Simulation summary

compound  symmetry  system  functional  remark  result  lab value
Ga4SSe2Te  #156  -  PBE+D3(BJ)  -  bulk modulus 31 GPa  -
Ge2PbSi  #160  -  PBEsol+D3(BJ)  -  calculated band gap 0.00 eV  -
aluminum selenide  #146  neutral Se self-interstitial, aluminum-rich, 30 atoms/cell  r2SCAN  -  defect formation energy 2.93 eV  -
HfNNbO3  #4  (100) surface, thickness t = 9.9 Å  PBEsol  -  surface energy 1.36 J/m²  -
CSi2  #44  (100) surface, thickness t = 6.4 Å  PET-OMat-S (machine-learned potential)  -  surface energy 1.65 J/m²  -
Sn2GeSi  Cm  (010) surface, 8.3 Å film  rSCAN  doubtful: it includes the strain energy of another functional's geometry  surface energy 0.56 J/m²  -
Al2As3GaInSb  #8  (010) surface, thickness t = 10.4 Å  PBEsol  -  surface energy 0.64 J/m²  -
AuGeY  #186  -  PET-OMAD-S (machine-learned potential)  -  volume 20.2 Å³ per atom  volume = 20.52 Å³/atom (diffraction)